DFT results

At the PET-OMat-S (machine-learned potential) level, antifluorite K2Se [Fm-3m] shows a volume of 39 Å³ per atom. Experiment gives it a volume of 37.69 Å³/atom (diffraction). At the r2SCAN+D3(BJ) level, L12 Ag3In (7.5 GPa) shows a volume of 17 Å³ per atom. Experiment gives Ag3In (Pm-3m) at ambient pressure a volume of 17.79 Å³/atom (diffraction). According to rev-vdW-DF2, hexagonal LaScO3 (lanthanum scandate) [P-6m2] (6 GPa) has a volume of 18 Å³ per atom. Experimentally, LaScO3 (Pnma) at ambient pressure has a volume of 13.31 Å³/atom (diffraction). According to DFT-LDA, B3 beryllium selenide (uniaxial [111] strain of +1.5%) has a volume of 17 Å³ per atom. At the DFT (PBEsol) level, hexagonal Ru-Ir compound Ru3Ir [P-6m2] shows a volume of 14 Å³ per atom. According to DFT (r2SCAN), hexagonal NaAuTe (sodium gold telluride) [P6_3/mmc] has a volume of 27 Å³ per atom. When NaAuTe (P63/mmc) is measured, the volume is 25.54 Å³/atom (diffraction). At the DFT (PBEsol) level, SnN3 [R-3m] shows a volume of 11 Å³ per atom. At the PET-MAD-S 1.6+D3(BJ) (machine-learned potential) level, zinc blende cadmium selenide [F-43m] (+1.6% (111) biaxial strain) shows a volume of 29 Å³ per atom. Measurements on unstrained CdSe (P63mc) find a volume of 28.05 Å³/atom (diffraction). At the EAM (force field) level, trigonal TiAl (titanium aluminide) [P-3m1] ((4,4) superlattice) shows a volume of 18 Å³ per atom. At the DFT (PBE) level, rock-salt HfN [Fm-3m] shows a volume of 12 Å³ per atom. Experimentally, it has a volume of 11.53 Å³/atom (diffraction). At the MACE-MPA-0 (machine-learned potential) level, trigonal BaGaSnH (barium gallium tin hydride) [P3m1] shows a volume of 24 Å³ per atom. According to DFT (PBEsol), hexagonal AlP2 (aluminum phosphide) [P6/mmm] has a volume of 15 Å³ per atom.